Computed values

| Compound | Space group | Case | Functional | Remark | Result | experimental value |
|---|---|---|---|---|---|---|
| bcc elemental barium | - | - | LAK | - | calculated energy band gap 0.00 eV | band gap 0 eV (a metal, no gap) |
| Al₄AsP₃ | P4̄3m | - | r2SCAN meta-GGA | - | frequency of the lowest Γ-point optical mode (negative values denote imaginary frequencies) 126.8 cm-1 | - |
| GeSi2N4 | P21/m | - | r2SCAN meta-GGA | - | mean atomic volume 11.0 Å3/atom | - |
| NiO (nickelous oxide) | - | sheet | GGA-PBEsol | - | D(E) averaged from about 0.4 eV below to about 0.4 eV above EF 0.895 states/eV per atom; spin polarisation near the Fermi level -40.26 %; maximum local spin moment 0.828 μ_B | - |
| intermetallic Co₂PtPd₂Ni₃ | Pmm2 | - | EAM (force field) | - | mean atomic volume 12.4 Å3/atom | - |
| SiO₂ (silicon(IV) oxide) | P2₁2₁2₁ | (100)-plane biaxial strain: -1.5% | non-SCC DFTB (tight binding) | - | mean atomic volume 13.0 Å3/atom | unstrained SiO2 (P212121): volume 15.57 Å³/atom (diffraction) |
| h-boron nitride | - | uniaxial strain ε = -2% along [112̄0] | rev-vdW-DF2 | - | E(ε) − E(0) 9.706 meV/atom; stress along the uniaxial loading direction (positive for tension) -17.47 GPa | - |
| WSe₂ (tungsten(IV) selenide) | - | sheet | HSE06@PBE | - | calculated min. direct gap 2.042 eV | - |
| CuAu-ordered AlGaAs2 | P-4m2 | -1% uniaxial strain along [100] | r2SCAN meta-GGA | - | mean atomic volume 22.7 Å3/atom | - |
| Mo7CrN8 | P3m1 | +1.2% biaxial strain in the (0001) plane | GGA-PBEsol | - | εzz (z normal to the (0001) plane) -0.760 % | - |
| Mo₃S₅Te | - | sheet, biaxial in-plane strain ε = +2% | vdW-DF2 | doubtful | ionization potential (IP) 5.36 eV | - |
| Mg2CdZn3O6 | P3m1 | +2.4% biaxial strain in the (11-20) plane | HSE03 | - | calculated energy band gap 2.48 eV | - |